Computed values

Within SCAN+rVV10, InGaSSe in Pm is found to have a cell volume per atom of 25 Å³/atom. Within DFT (PBEsol), Ag2 Ca1 Zn2 in I4/mmm, No. 139 is found to have an intrinsic resistivity at 300 K of 9 uOhm cm. Within RPA@r2SCAN, Co2 Ir1 V3 in C2/m, No. 12 is found to have a formation energy from the elements of -0.2 eV per atom. potassium hexabromohafnate in C2/m, No. 12 was studied in PET-MAD-S 1.6 (machine-learned potential), where its cell volume per atom equals 33 Å³/atom. Au4 Br1 Cl3 Se4 in P1, No. 1 was studied in PET-OMAD-S+D3(BJ) (machine-learned potential), where its formation energy from the elements equals -0.1 eV per atom. F2 O1 Te1 in Pca21, No. 29 was studied in rVV10, where its formation energy from the elements equals -1.7 eV per atom. Within r2SCANh, α-Ga2O3 in R-3c is found to have a cell volume per atom of 10 Å³/atom. Measurements on Ga2O3 (C2/m) find a volume of 10.44 Å³/atom (273 K, diffraction). patronite vanadium tetrasulfide in C2/c, No. 15 was studied in DFT-LDA, where its theoretical band gap equals 0.9 eV. Experiment gives it a band gap of 1.0 eV (approximate).